First-principles data

Task: estimate the DFT (r2SCAN) result for orthorhombic Ag2 Ge1 Pb1 Te4 (Ama2, no. 40).
Answer: density 6.582 g/cm³, mean distance to the nearest neighbour 2.703 Å, lattice constant a 11.19 Å, lattice constant b 11.45 Å, lattice constant c 7.927 Å and mean distance from the Te site to its first shell of neighbours 2.716 Å

Q: What does PET-OMat-S (machine-learned potential) give for cubic I3 Na1 Pb1 (Pm-3m, no. 221)?
A: The volume is 50.9 Å³ per atom.

Task: estimate the HSE06@PBE result for β-GaS (P63/mmc) (+1.6% biaxial strain in the (0001) plane, other dimensions held).
Answer: calculated band gap 2.17 eV
When unstrained GaS (P63/mmc) is measured, the band gap is 2.55 eV (derivative of transmittance and reflectance spectra).

Q: What does DFT (r2SCAN) give for tetragonal Al3 As2 Sb1 (I-4m2, no. 119) ((001)-plane biaxial strain: -2%) (remark: without LO-TO splitting)?
A: The highest zone-center phonon frequency is 387 cm⁻¹.

Task: estimate the DFT (LDA) result for tetragonal S2 Sn1 Zn1 (P4mm, no. 99) (remark: doubtful).
Answer: density of states within about 0.2 eV of the Fermi level 0.220 states/eV per atom

Q: What does DFT (LDA) give for trigonal ordered Mg$_{0.5}$Zn$_{0.5}$O (P3m1, no. 156)?
A: The volume is 11.6 Å³ per atom.

Q: What does MACE-MPA-0 (machine-learned potential) give for monoclinic As1 B1 In1 P1 (Pm, no. 6)?
A: The lowest optical phonon at the zone centre (negative if imaginary) is 52.04 cm⁻¹.

Q: What does hybrid DFT (HSE06) give for hexagonal ordered Cd$_{0.5}$Zn$_{0.5}$S (P-6m2, no. 187)?
A: The calculated smallest direct gap is 0.533 eV.

Q: What does DFT (PBEsol) give for CsCl-type LaHg (Pm-3m)?
A: The density of states within about 0.2 eV of the Fermi level is 1.385 states/eV per atom, the mean Fermi velocity is 3.487 10⁵ m/s, the shear modulus (Hill average) is 16.74 GPa, the Young's modulus (Hill average) is 45.77 GPa, the elastic constant C11 is 68.45 GPa and the elastic constant C12 is 52.04 GPa.

Q: What does DFT (r2SCAN) give for tetragonal Co4 Ge10 Ni1 (I4/mmm, no. 139)?
A: The density of states within about 0.4 eV of the Fermi level is 0.355 states/eV per atom.

Q: What does vdW-DF-C09 give for rhombohedral germanium monosulfide (R3m, no. 160)?
A: The volume is 20.0 Å³ per atom.
When GeS (Pnma) is measured, the volume is 20.54 Å³/atom (diffraction).

Task: estimate the PET-OMAD-S+D3(BJ) (machine-learned potential) result for trigonal ordered WSe$_{1.5}$Te$_{0.5}$ (P-3m1, no. 164) (P-3m1 site ordering, fraction of unlike pairs = 24%).
Answer: bulk modulus 72 GPa

Task: estimate the GFN1-xTB (tight binding) result for Ge2Si (I-4m2) (-2% biaxial strain in the (110) plane) (remark: without LO-TO splitting).
Answer: highest zone-center phonon frequency 340 cm⁻¹

Task: estimate the DFT (PBEsol) result for rhombohedral Hg1 S1 Se1 Zn1 (R3m, no. 160).
Answer: volume 23.9 Å³ per atom

Task: estimate the DFT (PBEsol) result for trigonal ordered Hg$_{0.5}$Zn$_{0.5}$Se (P3m1, no. 156) (+2% [0001] uniaxial strain).
Answer: energy relative to the unstrained cell 2.489 meV/atom and uniaxial stress, positive in tension 1.605 GPa

Task: estimate the DFT (LDA) result for trigonal Hf1 Se6 Sn1 V1 (P3m1, no. 156) (at the lattice parameters of VSnPtSe$_{6}$).
Answer: net magnetic moment 0.13 μB per atom